We ran PBE on monoclinic Si2GeO6 (space group C2, monoclinic) and found that its cell volume per atom is 13.2 A^3/atom. When orthorhombic calcium tin hydride (Ca3SnH2) (space group Cmcm, orthorhombic) is calculated with PET-OMat-S (machine-learned potential), the cell volume per atom is 22.2 A^3/atom. When Ca3SnH2 (Cmcm) is measured, the volume is 21.93 Å³/atom (296 K, diffraction). We ran MACE-MPA-0+D3(BJ) (machine-learned potential) on triclinic ZnMg2HgS2Te2 (space group P1, triclinic) and found that its cell volume per atom is 27.1 A^3/atom. We ran PBEsol on Rb5Sr2Bi3 (space group I4/mmm) and found that its cell volume per atom is 46.2 A^3/atom. We ran PET-MAD-S 1.6 (machine-learned potential) on rhombohedral LiAg2In2 intermetallic (space group R-3m, rhombohedral) and found that its cell volume per atom is 19.3 A^3/atom. When trigonal In2AsSb (space group P3m1, trigonal) is calculated with PBE, the cell volume per atom is 32.7 A^3/atom. When GaAl4P5 (space group Imm2) is calculated with PBE, the cell volume per atom is 20.9 A^3/atom. We ran PBEsol on alpha-Ti2O3 and found that its cell volume per atom is 10.2 A^3/atom. In the lab, it shows a volume of 10.53 Å³/atom (diffraction).